* Bi1 Nb6 Sb1 in Pm-3: r2SCAN meta-GGA lattice parameter along the a axis 5.318 Å
* B2 AlRh in Pm-3m, Cu substituting for Al, 1 in 16: DFT (PBE) lattice parameter along the a axis 2.999 Å, mean dopant–neighbour distance over the 8 closest atoms 2.629 Å, volume change per atom -0.273 %
* S3 Se1 Ta1 W1 in P3m1: r²SCAN+D3(BJ) lattice parameter along the a axis 3.277 Å, c 24.87 Å
* CdI2-type HfSe2, Sb(Se) center, 1/18 substitution: r²SCAN+D3(BJ) lattice parameter along the a axis 3.754 Å, c 6.181 Å, mean dopant–neighbour distance over the 3 closest atoms 2.877 Å, volume change per atom -0.620 %
* B2 MnZn in Pm-3m, Ga substituting for Zn, 1 in 16: DFT (PBE) lattice parameter along the a axis 3.021 Å, mean dopant–neighbour distance over the 8 closest atoms 2.616 Å, volume change per atom 0.273 %
* Fe1 Pd1 in R-3m, Zn(Pd) center, 1/16 substitution: DFT (PBE) lattice parameter along the a axis 2.704 Å, c 13.10 Å, mean dopant–neighbour distance over the 12 closest atoms 2.678 Å, volume change per atom -0.507 %
* Ge4 S1 Se3, isolated sheet: DFT (PBEsol) lattice parameter along the a axis 3.899 Å, unit cell dimension b 8.074 Å, geometric thickness (center to center of the outermost atoms) 2.670 Å
* marcasite-type RuSb2, Fe(Ru) center, 1/8 substitution: DFT (PBEsol) lattice parameter along the a axis 5.936 Å, unit cell dimension b 6.636 Å, c 3.169 Å, mean dopant–neighbour distance over the 6 closest atoms 2.578 Å, volume change per atom -0.922 %
* Al4 S1 Se1 Te2 in P3m1: PBE+D3(BJ) lattice parameter along the a axis 3.859 Å, c 16.47 Å
* Co1 Mo1, (101) thin film, parent-cubic {111} orientation, with a thickness of about 8 Å: DFT (PBEsol) lattice parameter along the a axis 2.615 Å, unit cell dimension b 4.495 Å, ⟨d_NN⟩ 2.501 Å, geometric thickness (center to center of the outermost atoms) 6.242 Å
* N1 Ta1 in P6_3/mmc: DFT (PBE) lattice parameter along the a axis 2.936 Å, c 11.73 Å
* Ga4 Li1 Ru1 in P4/mmm: DFT (PBE) lattice parameter along the a axis 4.412 Å, c 5.391 Å
* RuRh in R-3m: DFT (PBEsol) lattice parameter along the a axis 2.662 Å, c 13.11 Å, density 12.63 g/cm³, ⟨d_NN⟩ 2.662 Å, minimum distance between any two atoms 2.662 Å
* Cd5 Hg1 S6 in P3m1, As(S) center (site 1 of 6), 1/18 substitution: DFT (PBEsol) lattice parameter along the a axis 4.127 Å, c 20.32 Å, mean dopant–neighbour distance over the 4 closest atoms 2.573 Å, volume change per atom 0.635 %
* Ge1 O4 Si1 in Cmmm, biaxially strained by -2.25% in the (001) plane (tetragonal {001}): DFT (PBEsol) lattice parameter along the a axis 5.926 Å, unit cell dimension b 5.991 Å, c 2.824 Å
* Ge1 Mo1 Si5 W2 in Fmm2: DFT-LDA lattice parameter along the a axis 4.533 Å, unit cell dimension b 13.61 Å, c 7.845 Å, density 9.284 g/cm³, ⟨d_NN⟩ 2.583 Å, minimum distance between any two atoms 2.575 Å
* Cd2 Mn1 S3 in P3m1, In(Cd) center (site 2 of 2), doped with 5.56% indium: DFT (PBE) (remark: not the ground state) lattice parameter along the a axis 4.124 Å, c 10.06 Å, mean dopant–neighbour distance over the 4 closest atoms 2.530 Å, volume change per atom 0.146 %
* Cl1 La1 Te1 in Pnma: DFT (PBEsol) lattice parameter along the a axis 7.881 Å, unit cell dimension b 4.464 Å, c 9.296 Å [observed: a = 7.952, b = 4.508, c = 9.404 Å (X-ray diffraction, on the paper's own axes)]
* famatinite Cu3SbS4 in I-42m, Cd substituting for Cu (site 1 of 2), 1 in 12: r2SCAN meta-GGA lattice parameter along the a axis 5.432 Å, c 10.83 Å, mean dopant–neighbour distance over the 4 closest atoms 2.524 Å, volume change per atom 3.145 %
* Ba1 O6 Sr1 Ti2 in R3m: DFT (PBE) lattice parameter along the a axis 5.653 Å, c 13.93 Å, density 5.386 g/cm³, ⟨d_NN⟩ 2.056 Å, average nearest-neighbor distance around Ti (CN = 6) 2.008 Å
* O8 Sn3 Ti1 in Immm: DFT (PBE) lattice parameter along the a axis 6.354 Å, unit cell dimension b 6.757 Å, c 6.768 Å
* Zr6MnTe2 in P-62m: DFT (PBE) lattice parameter along the a axis 7.820 Å, c 3.637 Å, density 7.392 g/cm³, ⟨d_NN⟩ 2.827 Å, average nearest-neighbor distance around Mn (CN = 6) 2.616 Å
* In8 S3 Se5 in Cm: PBE+D3(BJ) lattice parameter along the a axis 16.54 Å, unit cell dimension b 3.968 Å, c 13.73 Å, density 5.242 g/cm³, ⟨d_NN⟩ 2.586 Å, β angle of the conventional unit cell 97.61 degrees
* Cd2 Mg2 Se1 Te3 in Amm2, P(Se) center, 1/4 substitution: DFT (PBE) lattice parameter along the a axis 4.546 Å, unit cell dimension b 9.038 Å, c 12.93 Å, mean dopant–neighbour distance over the 4 closest atoms 2.547 Å, volume change per atom -0.802 %
* Pt5 Rh3 in I4/mmm, biaxially strained by -0.5% in the (001) plane: DFT (PBEsol) lattice parameter along the a axis 5.445 Å, c 7.768 Å
* Cl2 Pb1, isolated sheet: DFT (PBEsol) lattice parameter along the a axis 4.298 Å, ⟨d_NN⟩ 2.894 Å, geometric thickness (center to center of the outermost atoms) 2.976 Å, average nearest-neighbor distance around Cl (CN = 3) 2.894 Å
* GaAlN2 in P3m1: DFT-LDA lattice parameter along the a axis 3.125 Å, c 10.11 Å, density 4.844 g/cm³, ⟨d_NN⟩ 1.899 Å, minimum distance between any two atoms 1.886 Å
* In3Al4P3As4 in R3m, Si substituting for P (site 3 of 3), 1 in 12: DFT (PBEsol) lattice parameter along the a axis 4.078 Å, c 69.93 Å, mean dopant–neighbour distance over the 4 closest atoms 2.502 Å, volume change per atom 0.241 %
* C3 V2 W1 in P-62c: DFT (PBEsol) lattice parameter along the a axis 4.919 Å, c 5.442 Å, density 9.369 g/cm³, ⟨d_NN⟩ 2.126 Å, average nearest-neighbor distance around W (CN = 6) 2.136 Å
* Ge2 Hf1 Ti1 in Amm2: DFT (PBEsol) lattice parameter along the a axis 7.478 Å, unit cell dimension b 3.803 Å, c 4.773 Å, density 9.092 g/cm³, ⟨d_NN⟩ 2.639 Å, minimum distance between any two atoms 2.606 Å
* CuAu-I InAlAs2, biaxially strained by -2.4% in the (001) plane: DFT (PBEsol) lattice parameter along the a axis 4.058 Å, c 6.025 Å
* Bi4 Ge1 Se4 Sn1 Te4, isolated sheet: DFT (PBEsol) lattice parameter along the a axis 4.204 Å, unit cell dimension b 7.292 Å, geometric thickness (center to center of the outermost atoms) 10.83 Å